crystal & space group & system & measured & functional & remark & result \\
\hline
A15 W3Si & Pm-3n & - & - & DFT-LDA & - & average DOS within approximately ±0.2 eV of the Fermi level 0.419 states/eV per atom \\
HgCdS2 & R3m & - & - & GGA-PBEsol & - & calculated density 6.223 g/cm^3; ⟨dNN⟩ 2.534 Å; a-axis length 4.148 Å; lattice parameter c 20.26 Å; average distance from the Cd site to its 4 nearest neighbors 2.530 Å \\
ordered Ge0.5Si0.5O2 & I-4 & - & - & LAK & - & calculated smallest valence-to-conduction band gap at the same k-point 5.405 eV \\
NaNGeO & R3m & - & - & r2SCAN meta-GGA & doubtful & heat of formation -0.3 eV per atom \\
wurtzite InN & - & external pressure of 4.5 GPa & InN (P63mc) at ambient pressure: volume = 15.39 Å³/atom (diffraction) & GGA-PBEsol & - & volume 15 Å³/atom \\
Cd2TiSnO6 & R3 & - & - & GGA-PBE & - & S-wave velocity of the polycrystalline material 2.598 km s⁻¹; ΘD (elastic) 371.4 K \\
merenskyite (PdTe2) & - & (0001) plane strained biaxially by +2.4% & - & GGA-PBEsol & - & ε⊥ (normal to the (0001) plane) -2.856 % \\
chalcopyrite AgAlS2 & - & - & volume = 20.80 Å³/atom (diffraction) & PET-OMAD-S (machine-learned potential) & - & volume 21 Å³/atom \\
VFe2Cd & Fm-3m & - & - & GGA-PBEsol & doubtful & average DOS within approximately ±0.2 eV of the Fermi level 0.952 states/eV per atom; Fermi velocity averaged over the Fermi surface 1.835 10⁵ m/s; spin polarization P close to the Fermi level -51.08 %; polycrystalline shear modulus in the Voigt-Reuss-Hill approximation 52.19 GPa; isotropic Young's modulus in the Voigt–Reuss–Hill (VRH) scheme 141.8 GPa; second-order elastic constant C11 207.7 GPa \\
ordered In0.5Ga0.5N & R-3m & +3% [0001] uniaxial strain & - & GGA-PBEsol & - & S-wave velocity of the polycrystalline material 3.295 km s⁻¹; ΘD (elastic) 490.4 K \\
In & I4/mmm & +1.5% biaxial strain in the (001) plane, other dimensions held & unstrained In (I4/mmm): plasma energy = 10.9 eV (unrestricted Drude plus two-Lorentz fit) & GGA-PBEsol & - & average DOS within approximately ±0.2 eV of the Fermi level 0.459 states/eV per atom; Fermi velocity averaged over the Fermi surface 14.78 10⁵ m/s; Drude plasma energy ħω_p averaged over directions 10.40 eV; ab-plane unscreened plasma frequency 10.52 eV; c-axis Drude plasma frequency 10.16 eV; product of resistivity and electron mean free path, averaged over directions 7.189 10⁻¹⁶ Ω m² \\
ordered Ga0.5Al0.5N & P3m1 & +2.4% biaxial strain parallel to (0001), zero out-of-plane strain & - & GGA-PBEsol & - & strain energy per atom 17.82 meV atom⁻¹; mean in-plane stress σ∥ (positive = tensile) 10.66 GPa \\
zinc-blende Si0.5Ge0.5 & - & (001) plane strained biaxially by -1% & - & GGA-PBEsol & - & average electron effective mass 0.26 mₑ \\
zincite (ZnO) & - & uniaxial [0001] strain of +2.25%, laterally clamped & - & MACE-MPA-0 (machine-learned potential) & - & strain energy per atom 3.896 meV atom⁻¹; uniaxial stress (tension positive) 4.426 GPa \\
ZrGeC2 & R3m & - & - & GGA-PBEsol & without LO-TO splitting & highest Γ-point phonon frequency 691 cm^-1 \\
ScAlAs2 & P3m1 & - & - & GGA-PBEsol & - & compression modulus 63 GPa \\